r²SCAN run on ZrAl3SiC4 (P3m1) finished: volume = 11.4 Å³/atom
r2SCAN+rVV10 run on Tl2PdSe2 (Pbam) finished: volume = 25.4 Å³/atom
r²SCAN run on ThTc2Si2 (I4/mmm) finished: volume = 17.8 Å³/atom
GGA-PBE run on CaPd4In3 (Im-3m) finished: volume = 18.8 Å³/atom
r²SCAN run on ZrCuSi (Pnma) finished: volume = 15.4 Å³/atom
GGA-PBEsol run on ZrRuSi (P-62m) finished: volume = 15.6 Å³/atom; vs lab value: volume = 15.78 Å³/atom (diffraction)
r2SCAN+U run on vanadium(III) oxyfluoride (Pmn2_1) finished: volume = 11.0 Å³/atom
r²SCAN run on MnCoGa2 (I4/mmm) finished: volume = 13.2 Å³/atom; vs lab value: MnCoGa2 (Fm-3m): volume = 12.47 Å³/atom (diffraction)
HSE06+D3 run on InAlTe2 (R3m) finished: volume = 31.4 Å³/atom
r²SCAN run on ZrIrSb (F-43m) finished: volume = 21.1 Å³/atom
r²SCAN run on Li2RuSi (P4/nmm) finished: volume = 13.1 Å³/atom
r²SCAN run on Zn3O2(OH)2 (P-3m1) finished: volume = 10.2 Å³/atom